BiSbSe2Te, two-dimensional (2D) nanosheet
functional: PBEsol+D3
remark: doubtful: it includes the strain energy of another functional's geometry
formation energy per atom: -0.15 eV atom⁻¹

Al2Ga2P2AsSb [Cm], 4 + 4 superlattice
functional: PET-OMAD-S (machine-learned potential)
formation energy per atom: -0.32 eV atom⁻¹

ScBN2 [P3m1]
functional: GGA-PBE
remark: doubtful: it includes the strain energy of another functional's geometry
formation energy per atom: -0.73 eV atom⁻¹

trigonal CoPtNi [P3m1]
functional: PET-OMat-S (machine-learned potential)
formation energy per atom: -0.01 eV atom⁻¹

orthorhombic ordered Hf0.25Zr0.75C [Cmmm]
functional: BLYP
remark: doubtful: it includes the strain energy of another functional's geometry
formation energy per atom: -1.06 eV atom⁻¹

trigonal LiCdB2 [P-3m1], m/n superlattice, m = 4, n = 4
functional: GGA-PBE
remark: doubtful: it includes the strain energy of another functional's geometry
formation energy per atom: 0.23 eV atom⁻¹

orthorhombic ordered PbSnSTe0.5Se0.5 [Pmm2], m/n superlattice, m = 1, n = 1
functional: SCAN
remark: doubtful: it includes the strain energy of another functional's geometry
formation energy per atom: -0.40 eV atom⁻¹

monoclinic ordered Sn0.25Ge0.75Se0.5S0.5 [Pm]
functional: rev-vdW-DF2
formation energy per atom: -0.37 eV atom⁻¹

hexagonal LaZn2 [P6/mmm]
functional: LDA
remark: doubtful: it includes the strain energy of another functional's geometry
formation energy per atom: -0.29 eV atom⁻¹
experiment: LaZn2 (Imma): formation enthalpy = -0.3493 eV/atom (powder, 298 K, solution calorimetry in liquid tin)

LiScSeS [P3m1], 2 + 2 superlattice
functional: PET-MAD-S 1.6 (machine-learned potential)
formation energy per atom: -1.75 eV atom⁻¹

hexagonal BiTeF [P6_3mc]
functional: WC
remark: doubtful: it includes the strain energy of another functional's geometry
formation energy per atom: -1.08 eV atom⁻¹

K2BrI [C2/m]
functional: GGA-PBEsol
remark: doubtful: it includes the strain energy of another functional's geometry
formation energy per atom: -1.72 eV atom⁻¹